Computed values

Calculations on orthorhombic intermetallic Ti3Al5 in Pmmm with r2SCAN meta-GGA yield a longest Ti bond length in the first coordination shell of 2.935 Å.
Calculations on trigonal ZrTi2SSe5 in P3m1 with PBE+D3(BJ) yield a mean atomic volume of 21.3 Å³ per atom.
Calculations on monoclinic W2Nb2S3Se5 in Pm with PBE+D3(BJ) yield a D_calc of 7.407 g/cm3, a mean nearest-neighbour (NN) spacing of 2.473 Å, a unit-cell parameter a of 5.719 Å, a lattice parameter b of 3.302 Å, a c-axis lattice parameter of 12.40 Å and an angle β between the conventional lattice vectors a and c of 91.31 °.
Calculations on orthorhombic intermetallic HfWCo in Fmmm (-1.5% (100) biaxial strain) with DFT (PBEsol) yield a unit-cell parameter a of 4.982 Å, a lattice parameter b of 8.422 Å, a c-axis lattice parameter of 8.509 Å, a D_calc of 15.68 g/cm3, a mean nearest-neighbour (NN) spacing of 2.544 Å and a shortest bond length from Co to its first coordination sphere of 2.491 Å.
Calculations on cubic potassium gold bismuth iodide (K2AuBiI6) in Fm-3m with DFT (PBE) (remark: doubtful: it includes the strain energy of another functional's geometry) yield an enthalpy of formation of -0.82 eV atom⁻¹.
Calculations on a sheet of W2S3Se (on the lattice of Re2S3Se) with DFT (PBEsol) (remark: doubtful) yield an IP of 5.70 eV.
With HSE06 hybrid DFT, we obtain for trigonal Sn2TiSe3Te3 in P3m1 a calculated E_gap of 0.00 eV.
Calculations on Ga2CO in P3m1 (-1.5% uniaxial strain along [11-20], other dimensions held) with PET-OMat-S (machine-learned potential) yield an elastic strain energy of 2.267 meV per atom and a longitudinal stress in uniaxial tension (+) or compression (−) of -3.919 GPa.
Calculations on Ge5Si3 in P3m1 (+2.4% uniaxial strain along [1-100]) with Tersoff (force field) (remark: without LO-TO splitting) yield a top zone-centre optical mode of 493 cm-1.
With DFT (PBE), we obtain for rhombohedral barium bismuth tantalum oxide (Ba2BiTaO6) in R-3 ((0001) in-plane biaxial strain of +2%, no out-of-plane cell relaxation) a calculated E_gap of 2.63 eV. In the lab, Ba2BiTaO6 (R-3) shows a band gap of 3.2 eV (film, 40 nm, optical absorption).
Calculations on PdNi5 in R32 (spins alternating (10-10) planes) with DFT (PBE) yield a mean atomic volume of 11.7 Å³ per atom.
With DFT (PBEsol), we obtain for tetragonal BiSi2NbO8 in I-4m2 (uniaxially strained by +2.25% along [001], zero transverse strain) an effective mass of electrons of 1.28 mₑ.
Calculations on monoclinic platinum molybdenum selenide (PtMoSe4) in P2/m (at 1 GPa) with rev-vdW-DF2 yield a mean atomic volume of 20.8 Å³ per atom.
With revPBE, we obtain for NiAuMg2 in P4/mmm (-0.5% biaxial strain in the (110) plane) a calculated E_gap of 0.00 eV.
Calculations on tetragonal strontium zirconium titanium oxide (Sr2ZrTiO6) in I4/m with LDA (VWN) (remark: doubtful: it includes the strain energy of another functional's geometry) yield a total energy with respect to the P4/mmm structure of -43.85 meV per atom.
Calculations on rhombohedral barium scandium zirconium oxide (BaSc2ZrO6) in R32 with PBE+U+D3(BJ)-ATM yield a mean atomic volume of 13.2 Å³ per atom.
With DFT (PBE), we obtain for a 2D form of HfSSe an average two-dimensional elastic modulus E2D of 71.74 N/m.
Calculations on monoclinic intermetallic AgAu3Cu2Sn2 in Pm (-1.5% (001) biaxial strain) with PET-MAD-S 1.6 (machine-learned potential) yield a mean atomic volume of 18.0 Å³ per atom.
With PBE+U, we obtain for RbCdFeF6 in Imma a unit-cell parameter a of 7.654 Å, a lattice parameter b of 7.752 Å and a c-axis lattice parameter of 10.71 Å.
Calculations on trigonal indium aluminum antimonide (InAlSb2) in P3m1 (+1% uniaxial deformation along [11-20]) with DFT (PBEsol) (remark: without LO-TO splitting) yield a top zone-centre optical mode of 304 cm-1.
With DFT (PBEsol), we obtain for rhombohedral scandium indium nitride (ScInN2) in R-3m (at 6 GPa) a calculated direct band gap of 2.676 eV.
With AM05, we obtain for monoclinic Be3ZnO3S in Pm an effective mass of electrons of 0.40 mₑ.
Calculations on tetragonal dimolybdenum nitride (Mo2N) in I41/amd with DFT (PBEsol) yield an average DOS within approximately ±0.2 eV of the Fermi level of 0.689 states/eV per atom.
Calculations on monoclinic Cd3SSe2 in Cm (-1.5% uniaxial deformation along [001]) with r2SCAN meta-GGA yield a mean atomic volume of 27.6 Å³ per atom.
With DFT (PBEsol), we obtain for rutile (titanium dioxide) (-0.75% (001) biaxial strain) a unit-cell parameter a of 4.564 Å, a c-axis lattice parameter of 2.962 Å, a D_calc of 4.300 g/cm3, a mean nearest-neighbour (NN) spacing of 1.947 Å, a shortest bond length from O to its first coordination sphere of 1.947 Å and a longest O bond length in the first coordination shell of 1.963 Å. As measured, unstrained TiO2 (rutile, P42/mnm) has a = 4.593 Å and a density of 4.17 g/cm³.
With MACE-MPA-0 (machine-learned potential), we obtain for hexagonal Co4GeSn in P-6m2 a bulk modulus of 182 GPa.
With GFN1-xTB (tight binding), we obtain for rock-salt indium nitride in Fm-3m (remark: without LO-TO splitting) a top zone-centre optical mode of 256 cm-1. Experimentally, InN (F-43m) has a highest zone-centre phonon of 457 cm⁻¹ (film, Raman scattering).
Calculations on hexagonal AlB2As3 in P-6m2 (at 4 GPa) with DFT-LDA yield an average DOS within approximately ±0.4 eV of the Fermi level of 0.255 states/eV per atom.
With PBE+U, we obtain for monoclinic CoVP2O8 in P21/m a highest spin moment of any atom of 2.760 μ_B.
Calculations on tetragonal intermetallic Ti2MnIr in P4/mmm with DFT (PBE) yield a bulk modulus of 211 GPa.
With DFT (PBE), we obtain for rhombohedral aluminum tantalum carbide (Al4Ta3C6) in R-3m an average DOS within approximately ±0.4 eV of the Fermi level of 0.206 states/eV per atom.
Calculations on orthorhombic TaNbW2C2N2 in Pmm2 with DFT (PBEsol) yield a mean atomic volume of 10.5 Å³ per atom.